Simulation summary

According to HSE06 with spin–orbit coupling, electron carriers in Mg$_2$Cd$_2$TeSe$_3$ [No. 5] has a highest power factor normalised by the relaxation time at 300 K of 1.7 ×10¹⁰ W/(m K² s), a highest power factor normalised by the relaxation time at 600 K of 4.6 ×10¹⁰ W/(m K² s) and a highest power factor normalised by the relaxation time at 900 K of 8.2 ×10¹⁰ W/(m K² s).
At the HSE06 with spin–orbit coupling level, holes in the valence band of BaP$_2$O$_6$ [No. 19] (remark: The holes are so heavy that they may hop rather than move in bands, which the calculation assumes) shows a thermoelectric power (TEP) at 900 K with doping of 1e+18 per cubic centimetre of 812 uV/K, a thermoelectric power (TEP) at 900 K with doping of 1e+19 per cubic centimetre of 614 uV/K, a thermoelectric power (TEP) at 900 K with doping of 1e+20 per cubic centimetre of 415 uV/K and a thermoelectric power (TEP) at 900 K with doping of 1e+21 per cubic centimetre of 214 uV/K.
At the r2SCAN meta-GGA level, CdGeN2 [I-42d] (at 300 K) shows a 3rd-order/2nd-order force ratio in percent for thermal displacements with classical statistics of 15, a four-phonon scattering as a percentage of all scattering of heat-carrying phonons of 5 and a 100 × κ$_C$/(κ$_P$ + κ$_C$) of 1.
At the r2SCAN meta-GGA level, Gd$_2$Zn(SO$_4$)$_2$(TeO$_3$)$_2$ [No. 2] shows a shortest S–O bond length of 1.47 angstrom, a shortest Te–O bond length of 1.88 angstrom, a shortest Zn–O bond length of 2.02 angstrom and a shortest Gd–O bond length of 2.30 angstrom.
At the r2SCAN+rVV10 level, vacancy-ordered double perovskite K$_2$TiCl$_6$ (remark: has imaginary modes) shows a minimum phonon frequency (negative if imaginary) of -25 cm^-1, a highest phonon frequency ω$_{max}$ of 402 cm^-1 and a highest Γ-point LO phonon wavenumber of 399 cm^-1.
According to r2SCAN with spin–orbit coupling, holes in the valence band of AgMnO$_4$ (silver manganese oxide) [No. 14] (remark: The undoped crystal's own electrons and holes change the coefficient by 10 μV/K or more up to 10¹⁸ per cm³ at 600 K and up to 10²⁰ at 900 K, and the second set's often at heavier doping and lower temperature too. Those values hang on the gap, and on giving electrons and holes the same relaxation time. r2SCAN usually makes a gap too narrow. HSE06 gives these bands a gap of 1.41 eV) has a thermoelectric power (TEP) at 900 K with doping of 1e+18 per cubic centimetre of 135 uV/K, a thermoelectric power (TEP) at 900 K with doping of 1e+19 per cubic centimetre of 260 uV/K, a thermoelectric power (TEP) at 900 K with doping of 1e+20 per cubic centimetre of 354 uV/K and a thermoelectric power (TEP) at 900 K with doping of 1e+21 per cubic centimetre of 172 uV/K.
According to r2SCAN+rVV10, GaAl$_2$Sb$_3$ (gallium aluminum antimonide) [No. 9] (remark: without LO-TO splitting) has a top zone-centre optical mode of 324 cm^-1.
According to r2SCAN meta-GGA, cubic perovskite RbMgF$_3$ [No. 221] (calculated at 300 K) has a median free path of the heat carriers of 8.2 nm, a median heat-carrier speed of 2.8 km s⁻¹ and a median phonon scattering time for heat-carrying modes of 3.6 ps.
At the r2SCAN+U level, Ca$_3$Cr$_2$O$_7$ (calcium chromium oxide) [No. 36] shows a root mean square displacement (RMSD) of Ca along the crystallographic a axis at 298 K of 0.073 angstrom, a √⟨u_b²⟩ of Ca at 298 K of 0.090 angstrom, an rms thermal displacement of Ca atoms parallel to c at 298 K of 0.092 angstrom, a root mean square displacement (RMSD) of Cr along the crystallographic a axis at 298 K of 0.067 angstrom, a √⟨u_b²⟩ of Cr at 298 K of 0.055 angstrom and an rms thermal displacement of Cr atoms parallel to c at 298 K of 0.055 angstrom.
At the r2SCAN with spin–orbit coupling level, In$_5$As$_3$S$_3$ [No. 25] (remark: The undoped crystal's own electrons and holes change the coefficient by 10 μV/K or more up to 10¹⁸ per cm³ at 900 K, and the second set's often at heavier doping and lower temperature too. Those values hang on the gap, and on giving electrons and holes the same relaxation time. r2SCAN usually makes a gap too narrow. HSE06 gives these bands a gap of 0.98 eV) shows an intrinsic electrical conductivity divided by the relaxation time at 600 K of 0.0058 ×10¹⁸ per Ω m s and an intrinsic electrical conductivity divided by the relaxation time at 900 K of 0.082 ×10¹⁸ per Ω m s.
According to r2SCAN with spin–orbit coupling, holes in the valence band of CaSnV$_2$O$_8$ (calcium tin vanadium oxide) [No. 12] has a thermoelectric power (TEP) at 900 K with doping of 1e+18 per cubic centimetre of 776 uV/K, a thermoelectric power (TEP) at 900 K with doping of 1e+19 per cubic centimetre of 578 uV/K, a thermoelectric power (TEP) at 900 K with doping of 1e+20 per cubic centimetre of 381 uV/K and a thermoelectric power (TEP) at 900 K with doping of 1e+21 per cubic centimetre of 193 uV/K.
At the r2SCAN+rVV10 level, gamma-GeSe [No. 186] (calculated at 600 K) shows a lattice component of thermal conductivity (κ$_l$) of 2.6 W/m-K, a monoisotopic lattice thermal conductivity of 2.6 W/m-K, a lattice thermal conductivity including grain-boundary scattering (100 nm grains) of 2.1 W/m-K, a thermal diffusivity of the lattice of 1.5 mm²/s, an isochoric volumetric heat capacity of 1.73 MJ/(m³ K) and a specific-heat-weighted anharmonic phonon linewidth in percent of frequency of 3.4.
At the r2SCAN+U level, BaSrFe4O8 [P-31m] shows an rms thermal displacement of O atoms parallel to c at 298 K of 0.115 angstrom and a u$_{rms}$,⊥c(O, 298 K) of 0.115 angstrom.
According to r2SCAN and r2SCAN+rVV10, W$_2$MoS$_6$ (tungsten molybdenum sulfide) [No. 187] has a largest electro-optic tensor element r$_{ij}$ of 0.28 pm/V, a maximum electro-optic figure of merit n³r of 13.7 pm/V and a largest electro-optic n³r normalised to the permittivity along the field of 1.06 pm/V.
According to HSE06 with spin–orbit coupling, electron carriers in alpha-MgSO$_4$ has a thermoelectric power (TEP) at 900 K with doping of 1e+18 per cubic centimetre of -545 uV/K, a thermoelectric power (TEP) at 900 K with doping of 1e+19 per cubic centimetre of -348 uV/K and a thermoelectric power (TEP) at 900 K with doping of 1e+20 per cubic centimetre of -164 uV/K.
At the r2SCAN with spin–orbit coupling level, electron carriers in HoCuGe (holmium copper germanide) [No. 194] (remark: The undoped crystal's own electrons and holes change the coefficient by 10 μV/K or more up to 10²¹ per cm³ at 300 K, up to 10²¹ at 600 K and up to 10²¹ at 900 K, and the second set's often at heavier doping and lower temperature too. Those values hang on the overlap, and on giving electrons and holes the same relaxation time. r2SCAN can close a real gap. In the DFT code and without spin-orbit coupling, HSE06 gives these bands no gap) shows a thermoelectric power (TEP) at 900 K with doping of 1e+18 per cubic centimetre of -33 uV/K, a thermoelectric power (TEP) at 900 K with doping of 1e+19 per cubic centimetre of -33 uV/K, a thermoelectric power (TEP) at 900 K with doping of 1e+20 per cubic centimetre of -34 uV/K and a thermoelectric power (TEP) at 900 K with doping of 1e+21 per cubic centimetre of -40 uV/K.
According to r2SCAN meta-GGA, CsK$_2$Sc(PO$_4$)$_2$ [No. 164] has a Cs-projected mean phonon frequency of 70 cm^-1, a K-projected mean phonon frequency of 133 cm^-1, a Sc-projected mean phonon frequency of 288 cm^-1, a P-projected mean phonon frequency of 643 cm^-1 and an O-projected mean phonon frequency of 472 cm^-1.
According to r2SCAN meta-GGA, Na$_4$BiIn$_3$S$_8$ (sodium bismuth indium sulfide) [No. 166] has a Na-projected mean phonon frequency of 149 cm^-1, a Bi-projected mean phonon frequency of 88 cm^-1, an In-projected mean phonon frequency of 111 cm^-1 and a S-projected mean phonon frequency of 212 cm^-1.
At the r2SCAN meta-GGA level, Zn$_3$BeSe$_4$ (zinc beryllium selenide) [No. 215] shows a clamped-ion dielectric permittivity ε(∞) of 6.17, an ε$_{ionic}$ of 2.88, a n of 2.48, a Δn of 0.000, a sub-bandgap reflectance of 0.181 and an electronic part of the polarisability (α$_{el}$) of 25.7 Å³ per formula unit.
According to r2SCAN with spin–orbit coupling, holes in the valence band of MgBeSn$_2$P$_4$ (magnesium beryllium tin phosphide) [No. 82] has a highest power factor normalised by the relaxation time at 300 K of 14 ×10¹⁰ W/(m K² s), a highest power factor normalised by the relaxation time at 600 K of 45 ×10¹⁰ W/(m K² s) and a highest power factor normalised by the relaxation time at 900 K of 79 ×10¹⁰ W/(m K² s).
At the r2SCAN meta-GGA level, Cu$_3$Si (copper silicide) [No. 221] (remark: without LO-TO splitting) shows a top zone-centre optical mode of 283 cm^-1.
At the r2SCAN meta-GGA level, BaLaGaO4 [P212121] (at 600 K) shows a lattice component of thermal conductivity (κ$_l$) of 1.3 W/m-K, a monoisotopic lattice thermal conductivity of 1.3 W/m-K, a lattice thermal conductivity including grain-boundary scattering (100 nm grains) of 1.2 W/m-K, a thermal diffusivity of the lattice of 0.52 mm²/s, an isochoric volumetric heat capacity of 2.56 MJ/(m³ K) and a specific-heat-weighted anharmonic phonon linewidth in percent of frequency of 7.0.
At the r2SCAN meta-GGA level, monazite-type YPO$_4$ (remark: without LO-TO splitting) shows a top zone-centre optical mode of 1109 cm^-1. Measurements on YPO4 (I41/amd) find a highest zone-centre phonon of 1056 cm⁻¹ (295 K, micro-Raman).
According to r2SCAN meta-GGA, Mn$_2$Fe$_{21}$B$_6$ (manganese iron boride) [No. 225] has a F$_{vib}$(50 K) of 52 meV atom⁻¹, a F$_{vib}$(100 K) of 50 meV atom⁻¹, a F$_{vib}$(200 K) of 40 meV atom⁻¹, a F$_{vib}$(298 K) of 20 meV atom⁻¹, a F$_{vib}$(600 K) of -79 meV atom⁻¹ and a F$_{vib}$(1000 K) of -268 meV atom⁻¹.
At the r2SCAN meta-GGA level, Sr$_2$Pd$_3$P$_3$ (strontium palladium phosphide) [No. 71] shows a v$_F$,rms of 0.53 ×10⁶ m/s, an Allen–Dynes logarithmically averaged phonon energy of 14 meV, a λ-weighted rms phonon frequency √⟨ω²⟩ of 20 meV, an EPC constant λ × second moment of the phonon energy ⟨ω²⟩ of 150 meV², a phonon energy ħω where cumulative λ(ω) reaches λ/2 of 12 meV and a ħω_max of 45 meV.
According to HSE06 with spin–orbit coupling, electron carriers in PbS (lead sulfide) [No. 62] has a maximum power factor divided by relaxation time at 300 K with a Seebeck coefficient magnitude of at least 100 μV/K of 8.8 ×10¹⁰ W/(m K² s) and a maximum power factor divided by relaxation time at 600 K with a Seebeck coefficient magnitude of at least 100 μV/K of 50 ×10¹⁰ W/(m K² s).
At the r2SCAN+U level, Ni$_4$Ta$_2$O$_9$ (nickel tantalum oxide) [No. 165] (calculated at 300 K) shows a median free path of the heat carriers of 83 nm, a median heat-carrier speed of 3.1 km s⁻¹ and a median phonon scattering time for heat-carrying modes of 20 ps.
At the r2SCAN meta-GGA level, MgBeSi2As4 [I-4] shows a Mg-projected mean phonon frequency of 276 cm^-1, a Be-projected mean phonon frequency of 422 cm^-1, a Si-projected mean phonon frequency of 338 cm^-1 and an As-projected mean phonon frequency of 174 cm^-1.
At the r2SCAN meta-GGA level, InSbS$_4$ [No. 74] (remark: without LO-TO splitting) shows a top zone-centre optical mode of 329 cm^-1.
According to r2SCAN meta-GGA, ZnZrNb$_2$O$_8$ (zinc zirconium niobium oxide) [No. 3] has a Raman shift of the strongest line of 832 cm^-1, an area fraction of the most intense Raman line in per cent of 14, a scattering efficiency of the strongest Raman line of 240 ×10⁻⁹ per cm per sr, a total Raman scattering efficiency S of 1700 ×10⁻⁹ per cm per sr and a ⟨ε$_∞$⟩ of 5.13.
At the PBEsol with spin–orbit coupling level, YScAu4 [P4/mmm] shows a ħω_max of 30 meV.
At the r2SCAN+U level, NiGaO$_3$ (nickel gallium oxide) [No. 2] shows a single-axis rms displacement u$_{rms}$ (Ni, 298 K) of 0.055 angstrom, a single-axis rms displacement u$_{rms}$ (Ga, 298 K) of 0.061 angstrom and a single-axis rms displacement u$_{rms}$ (O, 298 K) of 0.067 angstrom.